1. Zr2Co3Ni in R-3m: r2SCAN+rVV10 ΔHf -0.21 eV/atom
2. B2Ga5InP8 in R3m: PET-OMat-S (machine-learned potential) B0 82 GPa
3. CaHf3O9Pb2 in Cmmm: GW (G0W0 from PBE) calculated bandgap energy 3.43 eV
4. Co2FeTe4 in C2/m: DFT-PBEsol calculated density 8.668 g/cm3, avg. NN distance rNN 2.522 Å, a 12.19 Å, b lattice parameter 3.816 Å, cell length c 6.542 Å, lattice angle β of the conventional cell 120.5 deg
5. Ba2Br2MgS2 in I4/mmm, +2.4% biaxial strain in the (001) plane: WC volume 29.7 Å³ per atom
6. Ca2HfO4 in I4/mmm: DD-RSH-CAM calculated minimum direct band gap 6.629 eV
7. AlReV2 in P42/mmc: TM optical reflectance for 589 nm light 58.90 %, index of refraction n for 589 nm light 4.237, k (589 nm) 3.716, index of refraction n for 193 nm light 1.224, k (193 nm) 2.112
8. B2Mn5 in C2/c: DFT-PBEsol magnetization M 0.25 μB/atom
9. C7H5Bi in Pc: PET-OMAD-S+D3(BJ) (machine-learned potential) polycrystalline shear modulus in the Voigt-Reuss-Hill approximation 8.57 GPa, Young's modulus E in the Hill approximation 21.88 GPa, Poisson's ratio νH in the Hill approximation 0.277
10. BeCd2SSe2 in Cm: PET-OMat-S+D3(BJ) (machine-learned potential) volume 22.9 Å³ per atom
11. C2GaGeTa4 in P-6m2: DFT-PBEsol ΔHf -0.57 eV/atom
12. RuTaTi2 in Ama2: DFT-r2SCAN ΔHf -0.29 eV/atom
13. B2MoV in Amm2: SevenNet-0 (machine-learned potential) ΔHf -0.71 eV/atom
14. Zr2Ni4GaSb in P-3m1: TASK average DOS within approximately ±0.2 eV of the Fermi level 0.476 states/eV per atom
15. Cr2MoN4V in P-6m2, -2.25% biaxial strain in the (0001) plane: r2SCAN+rVV10 volume 8.3 Å³ per atom
16. InMn5 in Cmmm: DFT-r2SCAN (remark: doubtful: it relaxed to a cell whose proportions differ from the given one's by over 8%) magnetization M 3.12 μB/atom
17. As3BIn3N in Cm: DFT-r2SCAN ΔHf -0.01 eV/atom
18. Co3Cr5 in Cmmm: DFT-PBEsol volume 10.8 Å³ per atom
19. BaTi2O5 in Pnma, -0.75% biaxial strain in the (100) plane: rigid-ion Morse (force field) volume 13.7 Å³ per atom; vs observed: unstrained BaTi2O5 (C2): volume = 12.70 Å³/atom (293 K, diffraction)
20. C3Ge10Sn in Imm2: DFT-r2SCAN a 3.612 Å, b lattice parameter 3.848 Å, cell length c 37.92 Å, calculated density 5.552 g/cm3, avg. NN distance rNN 2.254 Å
21. PdV2Se6 in C2/m: optPBE-vdW (remark: doubtful: it includes the strain energy of another functional's geometry) ΔHf -0.52 eV/atom
22. BiCu3Se4 in P-43m: r2SCAN-L volume 23.8 Å³ per atom
23. Mg4Au3Pb in R-3m: DFT-PBEsol B0 72 GPa
24. AlCu2Rh in Pmm2: MS-B86bl calculated bandgap energy 0.00 eV